{"formula": "Ga6P2As3Sb", "sg": "P-4m2, tetragonal", "case": "(001) plane strained biaxially by +3%, remaining dimensions unchanged", "xc": "B3PW91", "calculated min. direct gap [eV]": 1.155}
{"formula": "ordered KSnTe0.5Se2.5", "sg": "P1, triclinic", "xc": "GW (G0W0 from PBE)", "calculated min. direct gap [eV]": 2.171}
{"formula": "coesite (SiO2)", "case": "(010) plane strained biaxially by +1%, remaining dimensions unchanged", "xc": "vdW-DF3-opt1", "calculated min. direct gap [eV]": 5.689, "experimental value": "unstrained SiO2 (P42/mnm): optical gap 8.75 eV (single crystal, 290 K, optical absorption threshold)"}
{"formula": "ordered Mg0.5Zn0.5I1.5Br0.5", "sg": "P1, triclinic", "xc": "HSE06+D3(BJ)", "calculated min. direct gap [eV]": 4.468}
{"formula": "GaPt2Zr2P", "sg": "I-42d, tetragonal", "xc": "HSE", "calculated min. direct gap [eV]": 1.537}
{"formula": "TaKN2", "sg": "I-42d, tetragonal", "xc": "HSE", "calculated min. direct gap [eV]": 3.651, "experimental value": "TaKN2 (Pbca): band gap 2.5 eV (powder, diffuse reflectance)"}
{"formula": "YSc2Al3N6", "sg": "P3m1", "xc": "revPBE0", "calculated min. direct gap [eV]": 2.904}
{"formula": "Sr2AsI", "sg": "R-3m, rhombohedral", "case": "under uniaxial strain of +3% in the [1-100] direction, other dimensions fixed", "xc": "DD-PBE0+SOC", "calculated min. direct gap [eV]": 2.656}
{"formula": "Zn2SnGeAs4", "sg": "I-4", "xc": "HSE", "calculated min. direct gap [eV]": 0.824, "hole effective mass (harmonic mean over directions) [m_e]": 0.109}
{"formula": "cubic BAs", "sg": "F-43m, cubic", "case": "+1% uniaxial strain parallel to [001]", "xc": "TASK", "calculated min. direct gap [eV]": 3.406, "experimental value": "unstrained BAs (zinc blende, F-43m): smallest direct gap 4.12 eV (300 K, spectroscopic ellipsometry)"}
{"formula": "AuAgBeGeS4", "sg": "I-4, tetragonal", "xc": "SG4", "calculated min. direct gap [eV]": 0.363}
{"formula": "GeBiF5", "sg": "C2/c, monoclinic", "case": "fixed SnBiF5 cell", "xc": "HSE", "calculated min. direct gap [eV]": 4.018}